DFT results

CsOsBr6 (space group R-3m) / vdW-DF2 / highest spin moment of any atom: 1.949 Bohr magnetons
GaVO4 (gallium vanadium oxide) (space group P1, #1) / PET-MAD-S 1.6+D3(BJ) (machine-learned potential) / bulk elastic modulus: 65 GPa
tistarite (Ti2O3) / SOGGA11 / DOS within ~0.2 eV of EF: 0.556 states/eV per atom
alpha-N (space group Pa-3, #205) / HSE12 (remark: doubtful: the result may owe much to the strain of another method's geometry) / computed lowest direct bandgap: 10.26 eV [measured: N2 (Pa-3): optical gap 8.5 eV (film, 6 K, VUV absorption)]
CrAl2 (space group Pnma), no spin / SOGGA / average volume per atom: 13 Å^3/atom
Y2Mn3CoSi4 (space group P-4m2) / PBEsol / DOS within ~0.2 eV of EF: 0.692 states/eV per atom / spin polarization around the Fermi energy: -41.45 % / highest spin moment of any atom: 2.035 Bohr magnetons
Cd-Zn-Ga compound Cd2Zn3Ga3 (space group R32, #155), +3% biaxial strain in the (0001) plane, other dimensions held / PBEsol (remark: doubtful) / DOS within ~0.2 eV of EF: 0.356 states/eV per atom
SmSnO (samarium tin oxide) (space group P4/nmm, #129) / SCAN+rVV10 / magnetic moment per atom: 1.7 μB per atom